Formula, Symmetry, System, Method, Remark, Result, experimental value
ZnCu2GeTe4, No. 121, -, DFT (PBEsol), -, volume per atom 27 Å^3/atom, -
AgAuBi2O4, C2/m, -, DFT (PBEsol), -, static dielectric constant κ 25, -
Ba10SrLa, I4/mmm, -, MACE-MPA-0 (machine-learned potential), without LO-TO splitting, maximum zone-center phonon frequency (no LO-TO splitting) 90 cm-1, -
Mn2OsSn, F-43m, on the lattice of Mn2FeSn, DFT (r2SCAN), -, lowest ω_opt(Γ) (< 0 if imaginary) 153.7 cm-1, -
Ti4Ga3, P6/mmm, -, DFT (PBEsol), without LO-TO splitting, maximum zone-center phonon frequency (no LO-TO splitting) 327 cm-1, -
CuLaMg, No. 129, -, DFT (r2SCAN), -, lattice parameter a 4.186 angstrom; unit cell dimension c 8.150 angstrom; ρ_calc 5.272 g/cc; mean nearest-neighbour (NN) spacing 2.907 angstrom, -
Au3Nb, No. 194, in the NbPd3 lattice, BLYP, -, calculated band gap 0.0 eV, -
SnPdSb, No. 216, -, PBEsol+DMFT, -, highest long-lived on-site d-electron moment in the paramagnetic (PM) phase 0.018 μ_B; largest unscreened (instantaneous) d-shell local moment 0.720 μ_B; m*/m_band 1.007, -
AlGa2As3, No. 156, at 2 GPa, DFT (r2SCAN), doubtful: two programs disagree under PBEsol, c-axis lattice thermal conductivity at 300 K 34.50 W/mK, -
BiIn2S, No. 166, -, DFT (PBEsol), -, ρ_calc 7.585 g/cc; mean nearest-neighbour (NN) spacing 2.894 angstrom; lattice parameter a 3.991 angstrom; unit cell dimension c 22.41 angstrom; mean S-site bond distance (CN = 6) 2.816 angstrom, -
TaNi6Sn, P4/mmm, -, DFT (r2SCAN), without LO-TO splitting, maximum zone-center phonon frequency (no LO-TO splitting) 261 cm-1, -
Ag3Rb2FrSb2, No. 166, -, DFT (PBEsol), -, volume per atom 34 Å^3/atom, -
Al4CO4, Cmc21, +1% biaxial strain in the (001) plane, PET-OMAD-S+D3(BJ) (machine-learned potential), -, strain energy Es 1.721 meV atom⁻¹; mean in-plane stress σ∥ (positive = tensile) 2.245 GPa, -
V2TaHfGe2, No. 99, -, DFT (PBEsol), -, basal-plane ρλ 14.41 10⁻¹⁶ Ω m²; ρ0λ along c 23.36 10⁻¹⁶ Ω m²; Hill-averaged Poisson ratio 0.347, -
In5B2Sb7, I-4m2, -, DFT (r2SCAN), -, average DOS within approximately ±0.4 eV of the Fermi level 0.126 states/eV per atom, -
TlCoCl3, P63/mmc, -2.4% biaxial strain in the (10-10) plane, LDA+U, -, total magnetic moment per atom 0.6 μ_B/atom, -
CrAuS2, No. 166, (10-10) plane strained biaxially by -2%, DFT (r2SCAN), -, volume per atom 19 Å^3/atom, unstrained CrAuS2 (R3m): volume 18.78 Å³/atom (diffraction)
TiMoAl2, Imm2, -, BEEF-vdW, -, volume per atom 16 Å^3/atom, -
Sc2Si4O11, No. 2, in the Al2Si4O11 lattice, HSE06+D3(BJ), -, calculated band gap 6.1 eV, -
spinel In2MgSe4, -, -, DFT (r2SCAN), -, lowest ω_opt(Γ) (< 0 if imaginary) 43.03 cm-1; average lattice thermal conductivity at 300 K 3.477 W/mK; direction-averaged lattice contribution to the thermal conductivity at 300 K with every element isotopically pure 3.496 W/mK, -
KAlSbH, R3m, -, PBEsol+D4, -, elastic modulus C13 10.06 GPa; elastic modulus C33 44.32 GPa; elastic modulus C44 11.87 GPa; Hill-averaged Poisson ratio 0.253; vL (polycrystal) 4.045 km s⁻¹; isotropic aggregate VS 2.326 km s⁻¹, -
Os6AlSi, P4/mmm, -, optB88-vdW, -, enthalpy of formation 0.3 eV/atom, -
AuAgIr2Hf8, No. 139, -, mBEEF, -, average DOS within approximately ±0.4 eV of the Fermi level 0.550 states/eV per atom; formation energy referenced to the P4/mmm phases of Hf4IrAu and Hf4IrAg -1.432 meV atom⁻¹, -
ordered LiIn0.5Ga0.5Se2, No. 82, at 3 GPa, hybrid DFT (HSE06), -, volume per atom 23 Å^3/atom, -